gamma′-TiCo3, under an applied pressure of 16 GPa
functional: MEAM (force field)
V/N: 10.9 Å³/atom
expt.: TiCo3 (Pm-3m) at ambient pressure: volume = 11.80 Å³/atom (diffraction)

ordered Ti0.5Zr0.5O2 (P4/nbm, no. 125)
functional: PBE
V/N: 10.8 Å³/atom

ordered Ga0.25Al0.75N (Cm, no. 8), (001) biaxial strain, ε = -0.5%
functional: PET-MAD-S 1.6 (machine-learned potential)
V/N: 10.6 Å³/atom

HfTaPd2Si4 (Pm, no. 6), (100) biaxial strain, ε = +2%
functional: r2SCAN
V/N: 16.2 Å³/atom